Simulation summary

| compound | space group | case | theory | result | observed |
|---|---|---|---|---|---|
| In5Bi2Te | Fmm2 | - | r2SCAN, with independent particles | extinction coefficient κ of the film at a wavelength of 193 nm 1.94; film RI at 193 nm 0.70 | - |
| Zn2BeO3 | Imm2 | - | r2SCAN+rVV10 | maximum M2 (longitudinal acoustic mode) 0.69 10⁻¹⁵ s³/kg; Brillouin figure (n⁷p²/ρv)_max 11.4 10⁻⁹ m² s/kg; pressure coefficient of the mean refractive index -1.05 10⁻³ per GPa; maximum stress-optic constant C 3.40 per TPa | - |
| triclinic ScTe5 | P-1 | (010) slab | r²SCAN | E_surf 0.1 J m-2 | - |
| ilmenite CdTiO3 | R-3 | - | r²SCAN | ρ 5.85 g/cm³; energy above the lowest-energy combination of other phases -27 meV atom⁻¹; cohesive energy Ec 5.40 eV per atom | density 5.8 g/cm³ (ilmenite) |
| HfS5 | Cmcm | - | vdW-DF3-opt2 | ρ 4.32 g/cm³; energy above the lowest-energy combination of other phases 122 meV atom⁻¹; DOS at EF 0.01 per eV per atom | - |
| CaF2-type cobalt disilicide | - | - | phonons alone in r2SCAN, at 300 K | mean free path of conduction electrons at room temperature with the r2SCAN meta-GGA 11.0 nm | - |
| tetragonal Sc4TiN4 | I4/m | - | anisotropic Eliashberg theory in r2SCAN | superconducting transition temperature from anisotropic Eliashberg theory in r2SCAN, including any correction for spin-orbit coupling 0.0 K | - |
| trigonal Ga2V4O9 | P-3c1 | double counting: following, kelvin: 600 | r2SCAN+DMFT at 600 K, paramagnetic | largest long-lived local moment along one axis in paramagnetic DMFT 1.92 μB; largest instantaneous local magnetic moment along one axis from DMFT 2.13 μB | - |
| delafossite AuAlO2 | R-3m | - | r²SCAN | formation energy -2.1 eV per atom | - |
| Sr5Ir6O18 | Im-3 | - | r²SCAN | mean imaginary relative permittivity ε″ due to interband transitions in the 800–2500 nm range 10.6; average C_abs/V of a small sphere in water (λ = 700–1350 nm) 16.7 μm² per μm³; average C_abs/V of a small sphere in water (λ = 400–700 nm) 7.7 μm² per μm³ | - |
| orthorhombic silver fluoborate (AgBF4) | Pnma | - | r2SCAN+rVV10 | ρ 4.72 g/cm³; energy above the lowest-energy combination of other phases -121 meV atom⁻¹; cohesive energy Ec 4.71 eV per atom | - |
| allochalcoselite (PbCu6O2(SeO3)2Cl5) | - | - | r2SCAN+U | volume 17 Å³/atom | volume 17.23 Å³/atom (293 K, diffraction) |
| tetragonal ScCuIn2 | I4/mmm | - | r2SCAN+rVV10 | volume 19 Å³/atom | - |
| tetragonal dimolybdenum trioxide (Mo2O3) | P4/mbm | - | r2SCAN+rVV10 | ρ 6.01 g/cm³; energy above the lowest-energy combination of other phases 153 meV atom⁻¹; cohesive energy Ec 5.90 eV per atom; DOS at EF 0.16 per eV per atom | - |
| wolframite-type MgWO4 | P2/c | - | Boltzmann equation in r2SCAN | off-diagonal share of the lattice thermal conductivity at room temperature from r2SCAN Boltzmann transport 5.00 %; ratio of maximum to minimum directional lattice thermal conductivity at room temperature from the Boltzmann transport equation with the r2SCAN functional 1.94; lowest directional κL at room temperature (r2SCAN, phonon BTE) 5.31 W/m-K; ⟨Γ/ω⟩ (phonon BTE, r2SCAN, 300 K) 1.60 %; average κL at room temperature (BTE, r2SCAN) 7.48 W/m-K; isotropically averaged lattice contribution to the thermal conductivity for a crystallite size of 20 nm at room temperature (DFT, r2SCAN) 3.5 W/m-K | - |
| hexagonal InHf3N2 | P6_3/mmc | - | r²SCAN | magnetic moment 0.0 μ_B/atom | - |